Calculated properties

1. Sc2CI2 in P-3m1: SevenNet-l3i5+D3(BJ) (machine-learned potential) ΔHf -1.17 eV/atom
2. trigonal GeBi₂Sb₂S₇ in P3̄m1, trigonal: r2SCAN (remark: doubtful: it includes the strain energy of another functional's geometry) ΔHf -0.28 eV/atom
3. orthorhombic InPd₄Ni in Cmmm, orthorhombic: vdW-DF-cx (remark: doubtful: it includes the strain energy of another functional's geometry) ΔHf -0.20 eV/atom
4. hexagonal PdNiMg₄Ge₂ in P6̄m2, hexagonal: r2SCAN ΔHf -0.34 eV/atom
5. monoclinic Sn₂Ir in C2/m, monoclinic: PBEsol ΔHf -0.27 eV/atom
6. trigonal Sc₂Se in P3̄m1, trigonal: OFR2 (remark: doubtful: it includes the strain energy of another functional's geometry) ΔHf -1.06 eV/atom
7. tetragonal In₂CuLiSe₄ in I4̄2m, tetragonal: r2SCAN ΔHf -0.80 eV/atom
8. trigonal Ge₂Zn₂SeTe₃ in P3m1, trigonal: PET-OMAD-S (machine-learned potential) (remark: doubtful: it includes the strain energy of another functional's geometry) ΔHf -0.08 eV/atom
9. Na4ZnAs2 in R-3m: r2SCAN ΔHf -0.56 eV/atom
10. tetragonal In₆ZrHf in P4/nmm, tetragonal: PET-MAD-S 1.6 (machine-learned potential) ΔHf -0.26 eV/atom
11. TiSi2 in P6422: WC (remark: doubtful: it includes the strain energy of another functional's geometry) ΔHf -0.62 eV/atom; vs observed: TiSi2 (Fddd): formation enthalpy = -170.9 kJ/mol (powder, high-temperature calorimetry)
12. NiAs-type SnPt in P6₃/mmc, hexagonal: r2SCAN ΔHf -0.61 eV/atom; vs observed: formation enthalpy = -117.2 kJ/mol (298 K, direct calorimetry)
13. hexagonal IrKS₂ in P6₃/mmc, hexagonal: SCAN ΔHf -0.86 eV/atom
14. orthorhombic SnTiLi₈O₈ in Amm2, orthorhombic: HSE06 ΔHf -2.23 eV/atom
15. trigonal NiCoPt in P3m1, trigonal: LDA ΔHf 0.08 eV/atom
16. CSe2 in Pa-3: optB88-vdW ΔHf 0.69 eV/atom